Computed values

compound  space group  system  theory  remark  result  lab value
Cu2La  P6/mmm  at 1 GPa  r2SCAN meta-GGA  -  D(E) averaged from about 0.2 eV below to about 0.2 eV above E_F 0.570 states/eV per atom; mean Fermi velocity ⟨v_F⟩ 5.792 10⁵ m/s  -
Mn2IrBa3O9  R3m  -  rSCAN  -  largest atomic spin magnetic moment 2.726 μ_B  -
In2AlAs2Bi  P3m1  at 3 GPa  HSE06 hybrid DFT  -  theoretical band gap E_g 0.00 eV  -
bismuth telluride (Bi2Te3)  -  ultrathin sheet  DFT (PBEsol)  -  electron band mass 0.11 m0  -
Zr2CaBaO6  Cmmm  -  DFT (PBE)  -  average volume per atom 14.4 A^3/atom  -
SnSSe  Cm  -1.6% biaxial strain in the (001) plane  PBE+D3(BJ)  -  maximum first-shell S–neighbour separation r_max 2.600 Å; strain perpendicular to the (001) plane 1.520 %  -
VNb3O8  Cmmm  -1% uniaxial strain along [010]  DFT (PBEsol)  not the ground state  D(E) averaged from about 0.4 eV below to about 0.4 eV above E_F 0.483 states/eV per atom; spin polarization near the Fermi level 27.41 %; strain energy 1.185 meV per atom; uniaxial tensile stress (negative in compression) -3.578 GPa  -
NiFe2C2  Pnnm  -  DFT (PBE)  -  a 8.041 Å; lattice parameter b 8.161 Å; length of lattice vector c 2.682 Å  -
calcium chloride (CaCl2)  Fm-3m  +2% biaxial strain in the (001) plane  SevenNet-l3i5+D3(BJ) (machine-learned potential)  -  average volume per atom 25.5 A^3/atom  unstrained CaCl2 (Pnnm): volume = 28.09 Å³/atom (diffraction)
Sn2Zn3SSe4  Cm  -  DFT (PBEsol)  -  average volume per atom 21.4 A^3/atom  -
Ga3InSe4  P3m1  -  PBE+D3(BJ)  -  heat of formation -0.52 eV per atom  -
Ti3HfO8  C2/m  +0.75% uniaxial strain along [001]  GFN1-xTB (tight binding)  -  average volume per atom 9.7 A^3/atom  -
Ti2PbBaO6  Fm-3m  -  DFT (PBEsol)  -  average volume per atom 12.4 A^3/atom  -
CdSiNSb  P3m1  at 1.5 GPa  PET-OMAD-S+D3(BJ) (machine-learned potential)  -  average volume per atom 19.7 A^3/atom  -
Ta6CP5  P2/m  -  SevenNet-l3i5 (machine-learned potential)  -  lowest ω_opt(Γ) (< 0 if imaginary) -68.03 cm⁻¹  -
Al8NiLa2  P4/mmm  -  DFT (PBE)  -  D(E) averaged from about 0.4 eV below to about 0.4 eV above E_F 0.400 states/eV per atom  -
Al2GaP3  Cm  -  optB88-vdW  doubtful: it includes the strain energy of another functional's geometry  heat of formation -0.63 eV per atom  -
SbFeO2F2  C2/c  -1% biaxial strain in the (100) plane  DFT-LDA  -  magnetic moment per atom 0.00 μ_B/atom  -
Sr2ZnTeO6  C2/m  -  SevenNet-0+D3(BJ) (machine-learned potential)  without LO-TO splitting  highest Γ-point phonon frequency 703 cm⁻¹  -
Cs2Sn2Cl3Br3  P-4m2  -  DFT (PBE)  -  heat of formation -1.39 eV per atom  -
Al3InN4  P3m1  at 10 GPa  DFT (PBEsol)  -  lowest ω_opt(Γ) (< 0 if imaginary) 89.96 cm⁻¹; one-third of the trace of the high-frequency dielectric tensor 5.238; orientationally averaged refractive index in the long-wavelength limit 2.289  -
zinc-blende aluminum phosphide  F-43m  at 3 GPa  DFT (PBEsol)  without LO-TO splitting  highest Γ-point phonon frequency 452 cm⁻¹  AlP (zincblende, F-43m) at ambient pressure: zone-centre TO phonon = 54.5 meV
Ti3SiO8  P2/m  -2.4% biaxial strain in the (001) plane  GFN1-xTB (tight binding)  -  hole conductivity effective mass (directional harmonic mean) 0.975 m0; strain energy 10.88 meV per atom; half-trace of the in-plane stress tensor (compression negative) -8.222 GPa  -
PdCo2Ni  P4/mmm  -  PET-OMat-S (machine-learned potential)  -  polycrystalline shear modulus in the Voigt-Reuss-Hill approximation 82.41 GPa; polycrystalline Young's modulus (Hill) 213.3 GPa; second-order elastic constant C11 324.4 GPa; second-order elastic constant C12 78.23 GPa; second-order elastic constant C13 132.4 GPa; second-order elastic constant C33 226.5 GPa  -
PbGeMo2Te6  R3  +2% biaxial strain in the (0001) plane  rev-vdW-DF2  -  magnetic moment per atom 0.41 μ_B/atom  -
GaRu3C  Pm-3m  -  PET-OMat-S (machine-learned potential)  -  bulk modulus B 241 GPa  -
HfZr3O8  P-4m2  -  DFT (PBE)  doubtful  hole conductivity effective mass (directional harmonic mean) 1.553 m0  -
Ga6As3PSb2  P1  +1.5% biaxial strain in the (001) plane  DFT (PBEsol)  -  strain energy 4.454 meV per atom; half-trace of the in-plane stress tensor (compression negative) 2.013 GPa  -
Al2NP  P3m1  +2% biaxial strain in the (11-20) plane  DFT (PBE)  -  strain perpendicular to the (11-20) plane -1.475 %  -
SnHfSiGeO8  I-4m2  -  DFT-LDA  -  heat of formation -2.77 eV per atom  -
CdZn2Mg3S3Se3  P31m  -  HSE06@PBE  -  theoretical lowest direct bandgap 2.764 eV  -
Ga2B3P5  Imm2  -  DFT (PBE)  doubtful  hole conductivity effective mass (directional harmonic mean) 0.277 m0  -